First-principles data

We ran r2SCAN+SOC on In_Ti in TiMo2Si2C5 (#160) (1 in 4) and found that its density of states within about 0.4 eV of the Fermi level is 0.351 states/eV per atom.
We ran r2SCAN+SOC on the (110) face of full-Heusler MgPd2Sb (4.6 Å film) and found that its density of states within about 0.2 eV of the Fermi level is 0.433 states/eV per atom.
We ran LDA on Hf_Ti in TiPo (#194) (25% Hf) and found that its density of states within about 0.4 eV of the Fermi level is 0.766 states/eV per atom.
We ran PBEsol on the (010) face of Rb2Cu2HfTe4 (#12) (8.3 Å film) and found that its ionization potential is 3.9 eV.
We ran HISS on the (010) face of ordered Cd0.2Zn0.8S0.4Te0.6 (#8) (6.2 Å film) and found that its calculated band gap is 3.1 eV.
When C_N (site 1 of 6) in Ga2B5N6P (#160) (4.17% C) is calculated with HSE06, the density of states within about 0.4 eV of the Fermi level is 0.016 states/eV per atom.
We ran r2SCAN on the (001) face of InAu3Sn (#59) (9.8 Å film) and found that its density of states within about 0.2 eV of the Fermi level is 0.321 states/eV per atom.
When CaAuBi2 (#139) is calculated with PBEsol, the density of states within about 0.2 eV of the Fermi level is 0.529 states/eV per atom, the shear modulus (Hill average) is 13.49 GPa, the Young's modulus (Hill average) is 37.48 GPa, the elastic constant C11 is 75.03 GPa, the elastic constant C12 is 45.42 GPa and the elastic constant C13 is 49.02 GPa.
When the (010) face of orthorhombic-I HfO2 (#61) (10.0 Å film) is calculated with N12, the calculated smallest direct gap is 3.956 eV. Measurements on bulk HfO2 (monoclinic, P21/c) find a smallest direct gap of 5.61 eV (powder, 300 K, diffuse reflectance).
We ran AM05 on CoAl3 (#194) and found that its density of states within about 0.4 eV of the Fermi level is 0.234 states/eV per atom.
We ran PBEsol on ordered Mg0.5Zn0.125Cd0.375S (#1) and found that its mean electron effective mass is 0.20 electron masses.
We ran HSE06 on Ba_Rb (site 1 of 2) in hexagonal Rb2GeF6 (#186) (1 in 8) and found that its substitution energy is -0.3 eV.